Calculated properties

crystal  symmetry  system  theory  volume [Å³ per atom]  lab value
hexagonal Ru2Si  P63/mmc, no. 194  under 3 GPa pressure  DFT (PBE)  13.3  -
orthorhombic CoNi2Si6  Immm, no. 71  under biaxial strain of -1.5% in the (001) plane  MACE-MPA-0 (machine-learned potential)  13.0  -
tetragonal CGe2Sn3  I-4m2, no. 119  uniaxial strain ∥ [110]: +1.5%  DFT (PBEsol)  23.9  -
rhombohedral B2O7PbSc2  R32, no. 155  -  MACE-MPA-0 (machine-learned potential)  17.2  -
rhombohedral Al2O6SnSr  R32, no. 155  -  DFT (PBEsol)  10.4  -
cubic perovskite Br3CsPb  -  uniaxial strain ∥ [110]: -3%  LAK  42.7  unstrained Br3CsPb (Pm-3m): volume = 40.45 Å³/atom (diffraction)
orthorhombic BeCd3S2Se2  Cmm2, no. 35  -  DFT (PBEsol)  23.2  -
Fe3CoPtNi  P4mm  +1% biaxial strain in the (001) plane  DFT (PBEsol)  11.8  -
tetragonal Pd2TiZn  P4/mmm, no. 123  -  DFT (PBE)  15.3  -
trigonal Ge2Sc2Te5  P-3m1, no. 164  -  rev-vdW-DF2  28.5  -
orthorhombic B4N3P  Pmm2, no. 25  uniaxial strain ∥ [010]: +1.2%  PET-MAD-S 1.6 (machine-learned potential)  7.3  -
cubic O6Pb2SnTi  Fm-3m, no. 225  under 3 GPa pressure  DFT (PBEsol)  12.6  -
monoclinic InN3P2  Cm, no. 8  -  DFT (PBE)  14.9  -
rhombohedral CoNiSi4  R-3m, no. 166  under 2.5 GPa pressure  rev-vdW-DF2  12.7  -
tetragonal ordered Ba0.5Ca0.5HfO3  I-42m, no. 121  under 4.5 GPa pressure  PW91  13.6  -
rhombohedral AlCu  R-3m, no. 166  -  DFT (PBEsol)  13.3  AlCu (C2/m): volume = 14.03 Å³/atom (diffraction)
cubic NbW  Pm-3m, no. 221  -  MACE-MPA-0 (machine-learned potential)  17.1  -
tetragonal InNaO  P4/mmm, no. 123  -  DFT (PBEsol)  16.6  -
orthorhombic Bi3In3SbTl  Amm2, no. 38  under biaxial strain of +3% in the (001) plane  DFT (r2SCAN)  31.3  -
trigonal CdSeSn2Te2  P3m1, no. 156  -  AM05  28.2  -
monoclinic In2N4ScY  Pm, no. 6  under biaxial strain of -1.5% in the (001) plane  DFT (r2SCAN)  12.6  -
LaTiO2S  P4/mmm  -  DFT (PBE)  15.4  -
trigonal Li2N2Sn  P-3m1, no. 164  uniaxial strain ∥ [0001]: +1%  PET-OMat-S (machine-learned potential)  10.4  -
AgCu3Ni2Sn2  Pm  +2% biaxial strain in the (001) plane  DFT (r2SCAN)  14.5  -